NaLaTi2O6 (Fm-3m) by SevenNet-0 (machine-learned potential) => volume 11.9 Å³ per atom
ScTe2Sb3Se (R3m), -3% biaxial strain in the (10-10) plane by PET-OMat-S (machine-learned potential) => volume 28.9 Å³ per atom
HfNb5Ti4Si6 (Amm2) by PBE => volume 15.9 Å³ per atom
NaCl-type SnAs, at 4 GPa by MACE-MPA-0 (machine-learned potential) => volume 22.7 Å³ per atom
BaSrPb2O6 (Pmma), Pmma site ordering, fraction of unlike pairs = 67% by r2SCAN => volume 15.4 Å³ per atom
AgCo2Al3 (P2/m) by PBEsol => volume 13.0 Å³ per atom
In2SeS (P-6m2) by PET-MAD-S 1.6+D3(BJ) (machine-learned potential) => volume 27.8 Å³ per atom
AlBP2 (R3m) by LDA => volume 15.6 Å³ per atom
Ba2FeSnO6 (Pmmm) by PET-OMat-S (machine-learned potential) (remark: doubtful) => volume 14.0 Å³ per atom
SnSrHf2O6 (Amm2) by LDA => volume 13.6 Å³ per atom
OsCrO4 (C2/m) by PBE+U => volume 10.7 Å³ per atom
Ru3IrO8 (C2/m) by BLYP => volume 11.1 Å³ per atom
BaS (P6_3/mmc), ε_[1-100] = +0.8%, uniaxial by PBEsol => volume 31.9 Å³ per atom [measured: unstrained BaS (Fm-3m): volume 32.58 Å³/atom (diffraction)]
SiSn (Fm-3m) by LDA => volume 21.2 Å³ per atom
bcc Fe (Im-3m), +1% biaxial strain in the (001) plane by PET-OMat-S (machine-learned potential) => volume 11.5 Å³ per atom [measured: unstrained Fe (Im-3m): volume 11.84 Å³/atom (diffraction)]
α-Ge3N4 by PET-OMat-S (machine-learned potential) => volume 12.8 Å³ per atom
TiWN (P3m1) by PET-OMat-S (machine-learned potential) => volume 12.3 Å³ per atom
MoPb2 (P6_422), ε_[1-100] = -2.25%, uniaxial by EAM (force field) => volume 25.3 Å³ per atom
WMoS2Se2 (P-6m2), under biaxial strain of +3% in the (0001) plane by PBE+D3(BJ) => volume 19.4 Å³ per atom
CsGeI2Br (Pmmm), at 2 GPa by PET-OMAD-S (machine-learned potential) => volume 34.2 Å³ per atom
KScHg2F8 (Cm) by PBE => volume 22.0 Å³ per atom
IrNiSi4 (R-3m), at 2 GPa by SevenNet-0 (machine-learned potential) => volume 14.4 Å³ per atom
Pd2As (Cmc2_1), under biaxial strain of -0.75% in the (001) plane by SevenNet-0 (machine-learned potential) => volume 16.0 Å³ per atom [measured: unstrained Pd2As (Cmc21): volume 14.98 Å³/atom (diffraction)]
VMo2TaC4 (R3m) by PBE => volume 10.3 Å³ per atom